Relaxed structures from a DFT study of interstitial Pt in Sb2Te3 (R-3m)

They can include metastable forms and reference structures, such as a clean host or a free molecule. Learned potentials proposed many of the starting structures, and made any amorphous part.

A periodic cell (PtSb20Te30, charge +4), relaxed in r2SCAN+rVV10 with forces of up to 0.10 eV/Å left:
51
Lattice="10.7161 -3.7122 0 -4.2864 2.4748 -10.3073 0 14.8487 0" pbc="T T T"
Te -0.007 2.461 -10.261
Te 2.153 6.195 -10.279
Te 0.004 9.91 -10.269
Te 2.157 13.647 -10.222
Sb 6.42 8.627 -8.46
Sb 6.403 1.153 -8.319
Sb 2.133 1.272 -8.256
Sb 4.289 4.901 -8.327
Sb 0.029 4.959 -8.308
Sb -2.192 8.571 -8.253
Sb 2.104 8.683 -8.31
Sb -0.008 12.434 -8.341
Sb 4.194 12.367 -8.327
Sb -2.087 16.088 -8.326
Te 4.257 -0.003 -6.605
Te 6.394 3.641 -6.626
Te -2.139 3.698 -6.63
Te 2.147 3.78 -6.593
Te -0.013 7.458 -6.582
Te 4.35 7.454 -6.584
Te 6.396 10.972 -6.613
Te -2.227 11.192 -6.629
Te 2.094 11.162 -6.61
Te -0.021 14.885 -6.589
Pt 6.43 8.662 -5.155
Te 6.465 -1.169 -3.685
Te 0.003 2.405 -3.722
Te 4.282 2.49 -3.681
Te 8.604 2.477 -3.71
Te 2.166 6.148 -3.721
Te 6.462 6.354 -3.697
Te 4.37 9.844 -3.68
Te 0.054 9.875 -3.7
Te 8.512 9.866 -3.729
Te 2.157 13.573 -3.731
Sb 0.008 4.913 -2.054
Sb 4.335 12.462 -2.056
Sb 8.574 -2.429 -1.992
Sb 2.118 1.223 -2.004
Sb 6.46 1.321 -1.992
Sb 4.233 4.946 -1.984
Sb 8.668 4.955 -1.99
Sb 2.154 8.601 -1.968
Sb 0.038 12.353 -1.998
Sb 6.441 8.695 -1.844
Te 2.153 3.726 -0.051
Te -0.012 7.387 -0.091
Te 8.574 -0.002 -0.003
Te 8.573 7.424 -0.003
Te 2.143 11.126 -0.04
Te -0.008 14.84 -0.031

A periodic cell (PtSb20Te30, charge +2), relaxed in r2SCAN+rVV10 with forces of up to 0.12 eV/Å left:
51
Lattice="10.7161 -3.7122 0 -4.2864 2.4748 -10.3073 0 14.8487 0" pbc="T T T"
Te 6.439 -1.221 -10.279
Te -2.173 6.206 -10.302
Te 4.276 9.901 -10.296
Te -2.106 13.596 -10.28
Te 2.136 13.612 -10.304
Sb 6.383 1.248 -8.356
Sb 2.257 1.28 -8.403
Sb 0.011 4.948 -8.389
Sb -2.136 8.472 -8.427
Sb 4.282 4.967 -8.345
Sb 2.141 8.649 -8.331
Sb 6.426 8.632 -8.331
Sb 4.287 12.346 -8.252
Sb -2.204 16.205 -8.326
Sb -0.041 12.398 -8.116
Te 6.408 3.719 -6.654
Te -2.212 3.818 -6.661
Te 2.172 3.756 -6.665
Te -0.016 7.389 -6.664
Te 4.266 0.03 -6.603
Te 4.261 7.433 -6.638
Te -2.272 11.048 -6.584
Te 2.136 11.099 -6.578
Te 6.454 11.133 -6.604
Te -0.007 0.705 -6.318
Pt -1.169 13.362 -5.943
Te 4.317 2.406 -3.778
Te 0.04 2.455 -3.755
Te 6.47 -1.289 -3.728
Te 8.581 2.525 -3.727
Te 2.159 6.244 -3.728
Te 6.422 6.22 -3.669
Te 0.002 9.949 -3.665
Te 4.302 9.897 -3.669
Te 2.151 13.555 -3.716
Te 8.578 9.859 -3.538
Sb 2.207 1.161 -2.079
Sb 6.41 1.27 -2.054
Sb 0.024 5.057 -2.122
Sb 8.517 -2.44 -1.97
Sb 4.296 4.999 -2.006
Sb 8.573 5.01 -1.97
Sb 2.138 8.723 -1.984
Sb 4.328 12.361 -1.972
Sb 6.328 8.646 -1.871
Sb 0.073 12.358 -1.883
Te 0.004 7.391 -0.054
Te 4.264 7.358 -0.058
Te 4.294 0.023 -0.048
Te 8.539 0.046 -0.001
Te 6.426 3.724 -0.046

A periodic cell (PtSb20Te30, charge +1, net moment 1 μB), relaxed in r2SCAN+rVV10:
51
Lattice="10.7161 -3.7122 0 -4.2864 2.4748 -10.3073 0 14.8487 0" pbc="T T T"
Te -0.015 2.467 -10.295
Te 2.136 6.191 -10.3
Te 0.015 9.905 -10.279
Te 2.159 13.612 -10.272
Sb 6.426 8.66 -8.385
Sb -0.006 12.406 -8.357
Sb 2.135 1.243 -8.308
Sb 6.438 1.195 -8.345
Sb 0.02 4.937 -8.348
Sb 4.302 4.905 -8.338
Sb -2.174 8.604 -8.325
Sb 2.118 8.69 -8.322
Sb 4.257 12.379 -8.328
Sb -2.132 16.1 -8.34
Te 4.27 0.017 -6.628
Te -2.164 3.704 -6.63
Te 2.134 3.743 -6.634
Te 6.413 3.691 -6.632
Te -0.033 7.449 -6.637
Te 4.351 7.461 -6.576
Te 2.104 11.149 -6.642
Te 6.403 11.074 -6.587
Te -2.2 11.171 -6.62
Te -0.027 14.878 -6.627
Pt 6.43 8.662 -5.163
Te 6.448 -1.212 -3.681
Te 0.013 2.447 -3.678
Te 4.31 2.484 -3.684
Te 8.591 2.455 -3.684
Te 2.172 6.154 -3.685
Te 6.457 6.26 -3.72
Te 0.041 9.883 -3.668
Te 4.349 9.858 -3.684
Te 8.508 9.855 -3.739
Te 2.176 13.581 -3.673
Sb 8.558 -2.433 -1.985
Sb 2.126 1.246 -1.968
Sb 6.424 1.28 -1.964
Sb 0.007 4.946 -1.998
Sb 4.278 4.935 -1.975
Sb 8.601 4.943 -1.987
Sb 2.15 8.625 -1.955
Sb 0.022 12.343 -1.987
Sb 4.32 12.429 -1.986
Sb 6.439 8.663 -1.906
Te 8.573 -0.003 -0.004
Te 2.16 3.72 -0.017
Te -0.015 7.424 -0.037
Te 8.574 7.422 0
Te 2.131 11.129 -0.033
Te 0.009 14.843 -0.013

A periodic cell (PtSb20Te30, charge +3, net moment 1 μB), relaxed in r2SCAN+rVV10:
51
Lattice="10.7161 -3.7122 0 -4.2864 2.4748 -10.3073 0 14.8487 0" pbc="T T T"
Te -0.015 2.463 -10.27
Te 2.142 6.195 -10.28
Te 0.004 9.911 -10.269
Te 2.164 13.626 -10.228
Sb 6.428 8.645 -8.453
Sb 6.419 1.166 -8.337
Sb 2.133 1.265 -8.276
Sb 0.026 4.944 -8.33
Sb 4.295 4.906 -8.334
Sb -2.185 8.582 -8.268
Sb 2.112 8.687 -8.311
Sb -0.011 12.422 -8.348
Sb 4.208 12.378 -8.325
Sb -2.097 16.086 -8.323
Te 4.257 0.023 -6.613
Te -2.152 3.695 -6.629
Te 6.401 3.652 -6.632
Te 2.137 3.771 -6.615
Te -0.019 7.461 -6.604
Te 4.358 7.462 -6.588
Te 6.402 10.994 -6.603
Te -2.219 11.179 -6.632
Te 2.098 11.161 -6.626
Te -0.024 14.888 -6.596
Pt 6.43 8.662 -5.156
Te 6.46 -1.177 -3.679
Te 0.01 2.415 -3.696
Te 8.605 2.448 -3.701
Te 4.296 2.493 -3.682
Te 2.17 6.145 -3.713
Te 6.456 6.331 -3.71
Te 0.049 9.874 -3.684
Te 4.362 9.855 -3.676
Te 8.502 9.859 -3.725
Te 2.163 13.572 -3.706
Sb 8.566 -2.434 -1.982
Sb 2.121 1.24 -1.982
Sb 6.444 1.309 -1.974
Sb 0.011 4.921 -2.033
Sb 4.244 4.948 -1.986
Sb 8.652 4.943 -1.993
Sb 2.155 8.611 -1.961
Sb 0.029 12.348 -1.997
Sb 4.331 12.452 -2.043
Sb 6.434 8.677 -1.855
Te -0.02 7.408 -0.084
Te 8.574 -0.002 -0.003
Te 2.161 3.724 -0.042
Te 8.573 7.422 -0.002
Te 2.142 11.125 -0.04
Te 0.005 14.839 -0.031

A periodic cell (PtSb20Te30, charge +2), relaxed in r2SCAN+rVV10:
51
Lattice="10.7161 -3.7122 0 -4.2864 2.4748 -10.3073 0 14.8487 0" pbc="T T T"
Te -4.272 2.482 -10.287
Te -2.109 6.171 -10.252
Te 6.406 6.164 -10.277
Te -2.142 13.607 -10.294
Sb 2.132 1.233 -8.454
Sb 6.41 1.257 -8.359
Sb 2.157 8.612 -8.353
Sb 6.472 8.643 -8.362
Sb -0.071 4.973 -8.335
Sb 4.311 4.951 -8.282
Sb -2.145 8.68 -8.297
Sb 0.034 12.333 -8.324
Sb 4.277 12.311 -8.307
Sb -2.17 16.113 -8.346
Te 4.231 0.017 -6.651
Te -2.189 3.725 -6.66
Te 2.106 3.568 -6.585
Te 6.412 3.739 -6.605
Te 4.279 7.412 -6.619
Te -0.02 7.457 -6.627
Te 2.143 11.095 -6.635
Te -2.141 11.179 -6.63
Te 6.423 11.174 -6.642
Te 0.083 14.898 -6.582
Pt 2.156 1.222 -5.142
Te 2.181 13.691 -3.755
Te 6.475 -1.254 -3.682
Te 4.219 2.436 -3.736
Te 8.597 2.44 -3.688
Te 0.049 2.461 -3.686
Te 6.445 6.132 -3.681
Te 2.161 6.211 -3.669
Te 4.321 9.841 -3.702
Te 8.609 9.848 -3.723
Te 0.024 9.893 -3.694
Sb 8.586 -2.507 -1.972
Sb 6.462 1.205 -1.999
Sb 0.015 5.024 -2.014
Sb 4.271 4.997 -1.956
Sb 8.544 4.97 -1.951
Sb 6.442 8.642 -2.034
Sb 2.137 8.703 -1.967
Sb -0.022 12.357 -2.013
Sb 4.358 12.354 -1.998
Sb 2.145 1.237 -1.94
Te 6.407 11.134 -0.079
Te 4.29 -0.007 -0.022
Te 8.558 -0.021 -0.044
Te 6.449 3.702 -0.024
Te 4.297 7.421 0.001
Te 8.607 7.429 -0.035

A periodic cell (PtSb20Te30), relaxed in r2SCAN+rVV10:
51
Lattice="10.7161 -3.7122 0 -4.2864 2.4748 -10.3073 0 14.8487 0" pbc="T T T"
Te -4.269 2.47 -10.268
Te 6.402 6.184 -10.269
Te -0.023 9.887 -10.283
Te 4.28 9.937 -10.259
Te -2.164 13.562 -10.295
Te 0.021 2.487 -10.197
Te 4.291 2.465 -10.247
Te -2.151 6.187 -10.236
Te 2.102 6.187 -10.243
Te 2.157 13.63 -10.24
Sb 2.156 8.644 -8.376
Sb 6.404 1.242 -8.272
Sb 4.278 4.957 -8.293
Sb 6.421 8.626 -8.293
Sb -2.217 8.696 -8.29
Sb 0.008 12.357 -8.333
Sb 4.317 12.372 -8.303
Sb -2.13 16.051 -8.348
Sb 2.155 1.233 -8.225
Sb -0.026 4.938 -8.184
Te 2.187 11.144 -6.678
Te -2.222 3.565 -6.606
Te 6.392 3.746 -6.569
Te 4.245 7.447 -6.599
Te 6.431 11.121 -6.622
Te -2.179 11.161 -6.589
Te -0.006 14.816 -6.598
Te 4.271 0.015 -6.536
Te 2.108 3.731 -6.535
Te -0.075 7.522 -6.508
Pt -1.164 7.967 -4.043
Te 8.548 1.922 -3.875
Te 0.285 10.107 -3.813
Te 2.135 6.158 -3.677
Te 6.415 -1.266 -3.57
Te 0.072 2.401 -3.593
Te 4.306 2.445 -3.643
Te 6.384 6.218 -3.614
Te 4.33 9.933 -3.613
Te 8.569 9.904 -3.611
Te 2.191 13.632 -3.582
Sb 4.203 4.993 -1.987
Sb 2.126 8.716 -2.008
Sb 8.564 -2.468 -1.901
Sb 2.172 1.268 -1.866
Sb 6.39 1.25 -1.903
Sb -0.017 4.883 -1.935
Sb 8.411 4.997 -1.87
Sb 6.376 8.698 -1.904
Sb -0.001 12.449 -1.928
Sb 4.27 12.398 -1.856

A periodic cell (PtSb20Te30), relaxed in r2SCAN+rVV10:
51
Lattice="10.7161 -3.7122 0 -4.2864 2.4748 -10.3073 0 14.8487 0" pbc="T T T"
Te -0.053 2.453 -10.3
Te 2.157 6.21 -10.288
Sb -2.125 8.409 -8.522
Sb 0.053 4.878 -8.35
Sb 4.247 12.317 -8.429
Sb 2.067 1.184 -8.321
Sb 6.381 1.158 -8.342
Sb 4.305 4.9 -8.34
Sb 2.168 8.562 -8.339
Sb 0.044 12.262 -8.334
Sb -2.203 16.098 -8.273
Sb 6.535 8.506 -8.202
Te 4.217 -0.01 -6.675
Te -2.126 3.733 -6.668
Te 6.423 3.657 -6.665
Te -0.026 7.394 -6.657
Te 2.134 3.684 -6.64
Te 4.281 7.386 -6.627
Te -2.039 10.939 -6.614
Te 2.139 11.135 -6.648
Te -0.05 14.818 -6.642
Te 6.296 11.721 -6.337
Pt 7.557 9.529 -6.067
Te -0.014 2.398 -3.737
Te 4.298 2.439 -3.696
Te 8.575 2.44 -3.667
Te 2.162 6.135 -3.713
Te 6.455 6.142 -3.714
Te 0.051 9.844 -3.689
Te 4.317 9.853 -3.716
Te 8.564 9.905 -3.656
Te 2.165 13.527 -3.713
Te 6.426 -1.137 -3.601
Sb 2.091 1.142 -2.107
Sb 8.579 -2.413 -1.965
Sb 4.28 4.923 -2.036
Sb 8.573 4.898 -2.037
Sb 2.197 8.629 -2.012
Sb 6.477 8.603 -1.966
Sb 4.26 12.304 -1.967
Sb 6.387 1.221 -1.889
Sb -0.015 4.965 -1.943
Sb 0.058 12.251 -1.906
Te 0.006 7.322 -0.068
Te 8.569 -0.012 -0.009
Te 2.144 3.634 -0.037
Te 4.293 7.378 0.001
Te 8.586 7.389 -0.022
Te 2.124 11.102 -0.049
Te 6.401 11.101 -0.024
Te -0.009 14.819 -0.028

A periodic cell (PtSb20Te30, charge +2), relaxed in r2SCAN+rVV10 with forces of up to 0.12 eV/Å left:
51
Lattice="10.7161 -3.7122 0 -4.2864 2.4748 -10.3073 0 14.8487 0" pbc="T T T"
Te -2.164 6.193 -10.285
Te -0.002 9.914 -10.298
Te -2.119 13.645 -10.268
Te 2.152 13.629 -10.299
Te 0.039 2.487 -10.244
Sb 2.17 8.627 -8.363
Sb -2.101 8.656 -8.367
Sb 4.293 12.396 -8.392
Sb 2.084 1.269 -8.333
Sb 6.475 1.267 -8.307
Sb 4.3 4.922 -8.349
Sb 0.005 4.983 -8.28
Sb 6.424 8.605 -8.292
Sb -0.022 12.419 -8.323
Sb -2.143 16.133 -8.34
Te 4.256 -0.085 -6.572
Te 6.419 3.727 -6.627
Te -2.16 3.776 -6.593
Te 2.121 3.781 -6.616
Te 4.277 7.41 -6.642
Te -0.003 7.492 -6.638
Te -2.153 11.183 -6.628
Te 2.223 11.181 -6.584
Te 6.387 11.176 -6.627
Te -0.029 14.877 -6.64
Pt 4.289 12.385 -5.177
Te 6.366 -1.287 -3.723
Te 0.023 2.45 -3.673
Te 8.591 2.44 -3.694
Te 4.299 2.517 -3.685
Te 2.159 6.212 -3.697
Te 6.462 6.159 -3.695
Te 0.03 9.883 -3.715
Te 8.633 9.892 -3.66
Te 4.335 10.036 -3.734
Te 2.216 13.593 -3.674
Sb 8.617 -2.495 -1.965
Sb 2.169 1.31 -2.014
Sb 6.419 1.281 -1.997
Sb 8.591 4.937 -2.017
Sb -0.024 4.981 -1.959
Sb 4.288 5.007 -1.969
Sb 6.519 8.634 -1.987
Sb 2.126 8.674 -2.035
Sb 0.031 12.364 -1.959
Sb 4.307 12.385 -1.87
Te 8.555 7.442 -0.071
Te 8.584 0.015 -0.023
Te 6.435 3.725 -0.016
Te 0.034 7.464 -0.037
Te 0.002 14.849 -0.03

A periodic cell (PtSb20Te30), relaxed in r2SCAN+rVV10 with forces of up to 0.12 eV/Å left:
51
Lattice="10.7161 -3.7122 0 -4.2864 2.4748 -10.3073 0 14.8487 0" pbc="T T T"
Te -2.166 6.196 -10.271
Te 6.381 6.192 -10.294
Te -0.012 9.902 -10.285
Te -2.16 13.594 -10.265
Te 6.434 -1.208 -10.22
Te 0.005 2.449 -10.228
Te 4.281 2.475 -10.233
Te 2.144 6.206 -10.249
Te 4.278 9.966 -10.211
Te 2.15 13.622 -10.227
Sb -2.218 8.7 -8.367
Sb 2.201 8.675 -8.397
Sb 0.023 4.936 -8.298
Sb 4.258 4.971 -8.3
Sb 6.424 8.629 -8.298
Sb 4.279 12.344 -8.268
Sb -0.007 12.363 -8.295
Sb -2.161 16.063 -8.285
Sb 2.16 1.238 -8.225
Sb 6.394 1.301 -8.17
Te -0.035 7.496 -6.688
Te -2.224 3.625 -6.56
Te 2.104 3.757 -6.556
Te 4.247 7.459 -6.599
Te -2.175 11.143 -6.607
Te 2.121 11.103 -6.614
Te 6.418 11.1 -6.6
Te -0.019 14.841 -6.581
Te 4.254 0.05 -6.506
Te 6.411 3.816 -6.536
Pt -1.013 7.774 -4.262
Te 8.539 1.837 -3.929
Te 4.299 2.434 -3.65
Te 2.116 6.174 -3.656
Te 0.135 10.061 -3.673
Te 6.41 -1.261 -3.564
Te 0.054 2.4 -3.585
Te 6.416 6.227 -3.648
Te 4.309 9.907 -3.606
Te 8.588 9.926 -3.568
Te 2.159 13.604 -3.56
Sb 8.568 4.951 -2.089
Sb 4.236 4.984 -1.984
Sb 8.534 -2.445 -1.876
Sb 6.359 1.248 -1.859
Sb 2.176 1.265 -1.881
Sb -0.011 4.879 -1.945
Sb 2.109 8.705 -1.948
Sb 6.403 8.684 -1.901
Sb 4.274 12.367 -1.869
Sb -0.007 12.551 -1.803

A periodic cell (PtSb20Te30), relaxed in r2SCAN+rVV10:
51
Lattice="10.7161 -3.7122 0 -4.2864 2.4748 -10.3073 0 14.8487 0" pbc="T T T"
Te -0.007 2.468 -10.306
Te 0.013 9.899 -10.282
Te 2.152 13.623 -10.291
Sb 0.016 4.942 -8.351
Sb 6.441 8.662 -8.38
Sb 0.006 12.407 -8.371
Sb -2.137 16.109 -8.357
Sb 2.144 1.239 -8.317
Sb 6.439 1.208 -8.346
Sb 4.302 4.909 -8.35
Sb -2.172 8.62 -8.334
Sb 2.135 8.692 -8.315
Sb 4.305 12.375 -8.326
Te 4.288 -0.003 -6.633
Te -2.169 3.711 -6.64
Te 2.132 3.729 -6.64
Te 6.413 3.705 -6.636
Te -0.04 7.437 -6.645
Te 4.348 7.453 -6.583
Te 6.415 11.1 -6.597
Te -2.207 11.196 -6.6
Te 2.114 11.152 -6.644
Te -0.017 14.872 -6.647
Pt 6.431 8.662 -5.162
Te 6.448 -1.227 -3.68
Te 0.013 2.459 -3.671
Te 4.313 2.477 -3.676
Te 8.574 2.477 -3.676
Te 2.162 6.161 -3.664
Te 6.446 6.231 -3.711
Te 4.358 9.834 -3.704
Te 0.031 9.879 -3.667
Te 8.51 9.865 -3.73
Te 2.183 13.595 -3.666
Sb 8.558 -2.434 -1.969
Sb 2.129 1.24 -1.964
Sb 6.42 1.269 -1.966
Sb -0.001 4.949 -1.99
Sb 4.283 4.924 -1.957
Sb 8.555 4.949 -1.986
Sb 0.006 12.341 -1.995
Sb 4.318 12.412 -1.979
Sb 2.138 8.624 -1.94
Sb 6.424 8.661 -1.912
Te 8.573 -0.001 -0.003
Te 2.153 3.715 -0.006
Te 6.423 3.716 0
Te -0.007 7.412 -0.018
Te 8.575 7.423 -0.001
Te 2.132 11.136 -0.031
Te 0.009 14.843 -0.006

A periodic cell (PtSb38Te57), relaxed in r2SCAN+rVV10:
96
Lattice="-4.2864 9.8991 -10.3073 -15.0026 3.7122 0 -4.2864 12.3739 10.3073" pbc="T T T"
Te -4.282 9.877 -10.275
Sb -17.133 12.402 -8.317
Sb -12.861 12.372 -8.323
Sb -8.587 12.366 -8.344
Te -10.713 11.134 -6.653
Te -17.095 14.899 -6.713
Te -12.854 14.86 -6.669
Te -8.581 14.852 -6.668
Te -14.992 11.15 -6.631
Te -6.44 11.164 -6.645
Te -4.353 7.458 -6.532
Pt -5.406 8.021 -4.036
Te -6.473 5.675 -3.915
Te -18.956 13.861 -3.868
Te -10.753 6.155 -3.667
Te -17.158 9.891 -3.669
Te -12.888 9.896 -3.674
Te -10.736 13.643 -3.652
Te -8.616 9.946 -3.631
Te -14.954 13.626 -3.643
Te -6.438 13.649 -3.645
Te -12.856 17.342 -3.645
Te -8.579 17.333 -3.638
Te -17.149 17.371 -3.633
Sb -8.605 4.942 -1.974
Sb -4.303 4.898 -2.013
Sb -12.877 4.951 -1.975
Sb -15.023 8.668 -1.997
Sb -10.766 8.678 -1.987
Sb -17.127 12.427 -2.028
Sb -12.85 12.38 -1.964
Sb -8.606 12.417 -1.979
Sb -14.999 16.116 -1.963
Sb -10.72 16.12 -1.951
Sb -6.428 16.112 -1.955
Sb -17.136 19.829 -1.953
Sb -6.563 8.728 -1.883
Sb -19.299 16.158 -1.932
Sb -12.847 19.804 -1.948
Sb -8.569 19.804 -1.944
Te -10.751 3.693 0.039
Te -6.444 3.707 -0.005
Te -2.16 3.706 -0.017
Te -12.869 7.413 -0.021
Te -8.59 7.398 -0.044
Te -4.3 7.428 -0.026
Te -15.016 11.135 -0.023
Te -10.717 11.08 -0.043
Te -6.434 11.199 -0.006
Te -12.869 14.838 -0.013
Te -17.152 14.854 -0.016
Te -8.574 14.882 0.033
Te -19.299 18.58 0.021
Te -15.009 18.562 0.007
Te -10.725 18.567 0.028
Te -21.45 22.268 0.038
Te -17.158 22.275 0.026
Te -12.866 22.263 0.021
Sb -15.03 6.192 1.945
Sb -10.705 6.183 1.913
Sb -6.422 6.182 1.943
Sb -17.191 9.901 1.927
Sb -12.901 9.877 1.94
Sb -4.302 9.867 1.933
Sb -15.027 13.588 1.948
Sb -10.739 13.554 1.903
Sb -8.603 9.877 1.969
Sb -6.435 13.595 1.983
Sb -17.164 17.306 1.973
Sb -12.89 17.3 1.951
Sb -8.6 17.285 2.005
Sb -19.312 21.036 2.006
Sb -15.02 21.02 1.983
Sb -10.747 21.039 2.013
Te -15.023 8.663 3.623
Te -10.718 8.659 3.628
Te -6.433 8.656 3.632
Te -8.582 12.342 3.635
Te -17.16 12.365 3.624
Te -12.869 12.359 3.622
Te -10.746 15.943 3.589
Te -19.286 16.063 3.647
Te -15.015 16.062 3.642
Te -6.445 16.093 3.685
Te -17.151 19.779 3.669
Te -12.876 19.78 3.663
Te -19.31 18.54 6.648
Te -15.013 11.142 6.666
Te -10.72 11.137 6.671
Te -6.431 11.125 6.668
Te -17.157 14.826 6.667
Te -12.897 14.811 6.69
Te -8.54 14.773 6.688
Sb -15.027 13.593 8.372
Sb -10.722 13.601 8.371
Sb -6.405 13.585 8.373

A periodic cell (PtSb38Te57), relaxed in r2SCAN+rVV10:
96
Lattice="-4.2864 9.8991 -10.3073 -15.0026 3.7122 0 -4.2864 12.3739 10.3073" pbc="T T T"
Te -4.286 9.879 -10.273
Sb -17.126 12.412 -8.308
Sb -12.855 12.38 -8.307
Sb -8.583 12.374 -8.326
Te -17.092 14.914 -6.666
Te -10.72 11.141 -6.607
Te -14.996 11.158 -6.598
Te -6.438 11.158 -6.609
Te -12.86 14.869 -6.645
Te -8.583 14.86 -6.637
Te -4.35 7.44 -6.541
Pt -5.405 8.012 -4.042
Te -6.485 5.692 -3.924
Te -18.956 13.858 -3.902
Te -10.743 6.15 -3.699
Te -17.158 9.893 -3.706
Te -12.887 9.893 -3.715
Te -8.618 9.947 -3.666
Te -14.954 13.618 -3.679
Te -10.731 13.641 -3.686
Te -6.44 13.64 -3.678
Te -12.85 17.336 -3.683
Te -8.573 17.333 -3.675
Te -17.143 17.367 -3.668
Sb -12.883 4.943 -1.989
Sb -8.626 4.915 -1.989
Sb -4.312 4.893 -2.033
Sb -15.034 8.666 -2.019
Sb -10.774 8.674 -2.004
Sb -17.133 12.419 -2.04
Sb -12.856 12.371 -1.98
Sb -8.615 12.405 -1.995
Sb -15.007 16.109 -1.981
Sb -10.723 16.114 -1.969
Sb -6.436 16.109 -1.971
Sb -17.143 19.821 -1.971
Sb -12.853 19.793 -1.964
Sb -8.576 19.797 -1.958
Sb -6.544 8.773 -1.896
Sb -19.314 16.151 -1.943
Te -8.574 7.402 -0.068
Te -10.749 3.687 0.038
Te -6.439 3.702 -0.007
Te -2.157 3.706 -0.012
Te -12.873 7.412 -0.023
Te -4.3 7.432 -0.023
Te -15.012 11.132 -0.02
Te -10.714 11.078 -0.044
Te -6.433 11.234 0.026
Te -12.867 14.835 -0.015
Te -17.152 14.855 -0.018
Te -8.574 14.873 0.032
Te -19.297 18.581 0.022
Te -15.009 18.56 0.011
Te -10.725 18.562 0.026
Te -21.448 22.267 0.038
Te -17.16 22.271 0.027
Te -12.868 22.264 0.019
Sb -10.709 6.204 1.935
Sb -17.186 9.913 1.942
Sb -4.294 9.874 1.948
Sb -10.735 13.563 1.923
Sb -15.025 6.206 1.959
Sb -6.412 6.189 1.952
Sb -12.895 9.888 1.952
Sb -8.592 9.885 1.99
Sb -15.021 13.594 1.966
Sb -6.426 13.598 1.999
Sb -17.161 17.309 1.996
Sb -12.882 17.306 1.97
Sb -8.58 17.261 1.999
Sb -19.314 21.046 2.031
Sb -15.017 21.029 2.005
Sb -10.737 21.04 2.029
Te -10.74 15.951 3.623
Te -15.02 8.672 3.658
Te -10.722 8.669 3.668
Te -6.429 8.656 3.665
Te -8.589 12.344 3.67
Te -17.165 12.366 3.665
Te -12.874 12.353 3.654
Te -19.293 16.065 3.688
Te -15.017 16.061 3.681
Te -6.453 16.104 3.733
Te -17.16 19.783 3.703
Te -12.88 19.779 3.704
Te -15.009 11.134 6.627
Te -10.715 11.13 6.635
Te -6.424 11.122 6.636
Te -17.157 14.823 6.634
Te -12.896 14.789 6.643
Te -8.546 14.775 6.65
Te -19.302 18.536 6.616
Sb -15.03 13.581 8.347
Sb -10.731 13.583 8.361
Sb -6.418 13.581 8.354

A periodic cell (PtSb38Te57), relaxed in r2SCAN+rVV10:
96
Lattice="-4.2864 9.8991 -10.3073 -15.0026 3.7122 0 -4.2864 12.3739 10.3073" pbc="T T T"
Te -19.282 13.606 -10.265
Sb -12.848 12.389 -8.341
Sb -8.586 12.376 -8.342
Sb -17.121 12.479 -8.342
Te -4.331 7.411 -6.668
Te -10.72 11.133 -6.662
Te -17.136 14.907 -6.686
Te -12.852 14.86 -6.678
Te -8.577 14.859 -6.671
Te -14.991 11.179 -6.615
Te -6.444 11.158 -6.648
Pt -5.334 7.832 -4.24
Te -6.486 5.575 -3.957
Te -10.741 6.167 -3.654
Te -12.875 9.895 -3.658
Te -4.139 10.094 -3.691
Te -17.16 9.906 -3.637
Te -8.584 9.951 -3.647
Te -14.992 13.621 -3.632
Te -10.727 13.637 -3.641
Te -6.425 13.67 -3.605
Te -12.856 17.342 -3.628
Te -17.176 17.376 -3.602
Te -8.584 17.353 -3.635
Sb -6.36 8.785 -2.082
Sb -4.291 4.885 -2.012
Sb -12.863 4.981 -1.975
Sb -8.591 4.994 -1.951
Sb -15.018 8.686 -1.995
Sb -10.728 8.693 -1.955
Sb -17.137 12.422 -1.961
Sb -12.849 12.385 -1.959
Sb -8.592 12.404 -1.982
Sb -15.006 16.123 -1.962
Sb -17.114 19.862 -1.973
Sb -10.717 16.116 -1.94
Sb -6.443 16.162 -1.949
Sb -12.834 19.811 -1.923
Sb -8.558 19.826 -1.937
Sb -19.313 16.299 -1.782
Te -10.74 3.723 0.035
Te -6.441 3.718 0.005
Te -2.171 3.714 -0.022
Te -12.858 7.428 -0.008
Te -4.306 7.432 -0.022
Te -8.552 7.455 -0.018
Te -15.006 11.137 -0.006
Te -10.722 11.077 -0.048
Te -12.874 14.833 -0.017
Te -17.156 14.863 0.007
Te -8.574 14.852 0.017
Te -19.306 18.609 0.02
Te -15.02 18.567 0.006
Te -10.729 18.565 0.015
Te -21.446 22.279 0.037
Te -17.164 22.28 0.017
Te -12.878 22.275 0.011
Te -6.441 11.227 0.061
Sb -10.679 6.234 1.88
Sb -6.437 6.195 1.94
Sb -17.208 9.913 1.916
Sb -4.316 9.87 1.93
Sb -10.756 13.558 1.88
Sb -8.575 17.232 1.944
Sb -12.895 17.309 1.925
Sb -15.028 6.206 1.965
Sb -12.912 9.879 1.952
Sb -8.609 9.892 1.999
Sb -15.044 13.584 1.961
Sb -6.444 13.558 1.967
Sb -17.169 17.298 2.008
Sb -15.027 21.02 1.971
Sb -10.751 21.042 1.989
Sb -19.355 21.1 2.095
Te -15.033 8.675 3.629
Te -6.429 8.663 3.643
Te -17.166 12.358 3.634
Te -12.871 12.365 3.62
Te -8.593 12.365 3.639
Te -10.741 15.947 3.551
Te -15.014 16.066 3.644
Te -10.727 8.667 3.651
Te -19.293 16.062 3.664
Te -6.458 16.133 3.712
Te -17.157 19.788 3.675
Te -12.879 19.771 3.651
Te -6.432 11.131 6.68
Te -15.016 11.163 6.665
Te -10.714 11.157 6.671
Te -17.164 14.847 6.672
Te -12.901 14.843 6.705
Te -8.538 14.773 6.7
Te -19.312 18.554 6.654
Sb -15.016 13.62 8.367
Sb -10.745 13.608 8.402
Sb -6.411 13.601 8.375
